Calculated properties

1. MnAlSi (I4mm): TM cell volume per atom 11.8 Å³ per atom
2. CsHS2O7 (P-1): r²SCAN cell volume per atom 16.1 Å³ per atom
3. trigonal ordered Hf0.5Ti1.5BiP (P3m1): r²SCAN cell volume per atom 19.4 Å³ per atom
4. monoclinic hafnium cobalt tin antimonide Hf8Co4SnSb3 (Cm): r²SCAN cell volume per atom 19.3 Å³ per atom
5. tetragonal LuFeNO (P4/mmm): PBEsol cell volume per atom 11.4 Å³ per atom
6. Ta8In2SnPbC4 (Imm2): r²SCAN cell volume per atom 15.8 Å³ per atom
7. tetragonal ordered Hf1.5Zr0.5TiNi (I4mm): PET-OMat-S (machine-learned potential) cell volume per atom 17.9 Å³ per atom
8. orthorhombic FeSO4 (Pmn21): r²SCAN (remark: not the ground state) cell volume per atom 11.1 Å³ per atom [experimental value: FeSO4 (Pnma): volume 11.81 Å³/atom (293 K, diffraction)]
9. In8AlGaP4Sb6 (C2): r²SCAN cell volume per atom 29.9 Å³ per atom
10. triclinic Ga4Al2PBi3Sb2 (P1): PET-OMat-S (machine-learned potential) cell volume per atom 30.0 Å³ per atom
11. tetragonal uranium cobalt arsenide UCoAs2 (P4/nmm): CHGNet 0.3.0 (machine-learned potential) cell volume per atom 17.6 Å³ per atom [experimental value: volume 17.95 Å³/atom (diffraction)]
12. SbTeBr (P3m1): rVV10 cell volume per atom 33.9 Å³ per atom
13. CuSe2 (P63/mmc): r2SCAN+rVV10 cell volume per atom 20.4 Å³ per atom [experimental value: CuSe2 (Pnnm): volume 19.43 Å³/atom (diffraction)]
14. TaRuRhGe (I-4m2): r²SCAN cell volume per atom 14.7 Å³ per atom
15. monoclinic Ca4LaY3Ir4Zn4 (C2): SevenNet-l3i5 (machine-learned potential) cell volume per atom 23.8 Å³ per atom
16. anti-Ruddlesden–Popper Ca4As2O (I4/mmm): SevenNet-l3i5+D3(BJ) (machine-learned potential) cell volume per atom 22.1 Å³ per atom
17. Y3Sc2AlN6 (C2/m): r²SCAN cell volume per atom 12.5 Å³ per atom
18. orthorhombic Ag2HgSiSe4 (Pmn21): PBEsol cell volume per atom 25.1 Å³ per atom
19. monoclinic La6PSb5 (C2/m): PET-OMat-S (machine-learned potential) cell volume per atom 33.8 Å³ per atom
20. orthorhombic beryllium mercury telluride BeHg2Te3 (Cmc21): HSE06 cell volume per atom 30.2 Å³ per atom
21. tetragonal Fe-Pt-Pd-Ni compound FePtPdNi (I-4m2): PBEsol cell volume per atom 13.0 Å³ per atom
22. hexagonal Sc-Pt-Zn compound ScPtZn (P-62m): r²SCAN cell volume per atom 17.3 Å³ per atom
23. Ta6FeGa2 (P-62m): MS-B86bl cell volume per atom 16.3 Å³ per atom
24. monoclinic La4PdPSeS (P2/m): BLYP cell volume per atom 29.4 Å³ per atom